Calculated properties

When ZnGeO3 [R3c] (on the lattice of ZnSnO3) is calculated with DFT-PBEsol, the theoretical smallest direct gap is 0.295 eV.
When NbTa$_2$Si$_6$ [C222, #21] (+1% (001) biaxial strain) is calculated with DFT (r2SCAN), the volume is 14.7 Å³/atom.
When α-quartz SiO2 [P3221] (-2.4% biaxial strain in the (0001) plane) is calculated with non-SCC DFTB (tight binding), the strain energy per atom is 3.557 meV per atom and the mean in-plane normal stress in the tension-positive convention is -2.036 GPa.
We ran PBE+D3(BJ) on Sn$_2$TiS$_4$Se$_2$ [P$\bar{3}$m1, #164] (+0.8% (0001) biaxial strain) (remark: doubtful: the gap is so narrow that the bands may be inverted) and found that its hole effective mass (harmonic mean over directions) is 0.657 m_e.
We ran DFT-PBE on MnFeCo3Ni3 [P4mm] and found that its volume is 11.2 Å³/atom.
When fluorite CdF2 [Fm-3m] (at 8 GPa) is calculated with DFT-PBEsol, the conduction-band effective mass is 0.37 m_e. In the lab, CdF2 (Fm-3m) at ambient pressure shows an electron mass of 0.4 m_e.
We ran DFT-PBE on ReTa [Cmmm, #65] (ε_[010] = +1%, uniaxial) and found that its volume is 16.4 Å³/atom.
When WSeTe [P6$_3$mc, #186] is calculated with HSE06@PBE, the theoretical smallest direct gap is 1.785 eV.
We ran PET-MAD-S 1.6 (machine-learned potential) on NbP [P6$_3$/mmc, #194] (wurtzite-type initial configuration) and found that its total-energy difference E − E_I41md is 462.4 meV per atom.
When KLiBi2O6 [R32] (on the lattice of KLiNb2O6) is calculated with DFT-PBEsol (remark: without LO-TO splitting), the highest optical phonon frequency at Γ is 795 1/cm.
When rock-salt HgS [Fm-3m] is calculated with DFT-PBEsol, the density of states N(E) averaged over approximately E$_F$ ± 0.2 eV is 0.456 states/eV per atom and the mean Fermi velocity ⟨v$_F$⟩ is 5.735 10⁵ m/s.
We ran MACE-MPA-0 (machine-learned potential) on NbTi$_2$HfSi$_4$ [Pmmm, #47] (-1.2% (001) biaxial strain) and found that its volume is 15.5 Å³/atom.
We ran DFT-PBE on a free-standing 2D crystal of Re$_2$TaS$_5$Se (+1.2% in-plane uniaxial strain perpendicular to the shortest lattice vector) and found that its strain energy per atom is 1.206 meV per atom and its σ$_{2D}$ (uniaxial, tensile positive) is 1.087 N/m.
We ran PBE0@PBE on a free-standing 2D crystal of ordered GeS$_{0.5}$Se$_{0.5}$ and found that its ionization potential (IP) is 4.75 eV.
When face-centered cubic Rh is calculated with rSCAN, the elastic tensor component C$_{44}$ is 196.5 GPa, the VRH Poisson's ratio is 0.259, the longitudinal acoustic velocity (polycrystalline average) is 6.340 km/s, the shear sound speed (polycrystalline) is 3.618 km/s and the θ$_D$ from the mean sound velocity is 499.8 K. In experiments on it, the C44 is 184 GPa (single crystal), the Poisson's ratio is 0.26 (fcc, 298 K, annealed), the longitudinal speed of sound is 6190 m/s, the transverse speed of sound is 3.64 km/s (polycrystal) and the Debye temperature is 480 K (0 K).
We ran DFT (LDA) on KMnF3 [P4/mmm] and found that its net magnetization is 0.00 Bohr magnetons per atom.
When ReWS$_3$Te [P3m1, #156] is calculated with r2SCAN+rVV10 (remark: doubtful: it includes the strain energy of another functional's geometry), the formation enthalpy is -0.41 eV/atom.
When Pd$_2$HfTe$_4$Se$_2$ [P3m1, #156] ((0001) biaxial strain, ε$_∥$ = +1.6%, ε$_⊥$ = 0) is calculated with DFT (LDA), the density of states N(E) averaged over approximately E$_F$ ± 0.2 eV is 0.488 states/eV per atom.
We ran DFT (LDA) on SnSSe [Cc] and found that its theoretical E$_g$ is 0.99 eV. In experiments on SnSSe (alloy, P-3m1), the band gap is 1.59 eV (nanostructure, diffuse reflectance).
When LiZnP [F-43m] (+2.25% uniaxial strain along [110]) is calculated with SCAN, the hole effective mass (harmonic mean over directions) is 0.244 m_e, the strain energy per atom is 3.187 meV per atom and the uniaxial stress σ (positive in tension) is 2.924 GPa.
We ran DFT-PBE on PtTiSiGe [Pmn2$_1$, #31] and found that its volume is 16.1 Å³/atom.
We ran DFT (r2SCAN) on In$_2$O [Pn$\bar{3}$m, #224] (under an applied pressure of 2 GPa) and found that its volume is 20.6 Å³/atom.
We ran SevenNet-0 (machine-learned potential) on ordered PtGe$_{0.125}$Si$_{0.875}$ [Pm, #6] (-1.2% (001) biaxial strain) and found that its volume is 15.6 Å³/atom.
When Mo4SSe7 [P3m1] (+1% biaxial strain in the (0001) plane) is calculated with r2SCAN+D3(BJ), the volume is 20.4 Å³/atom.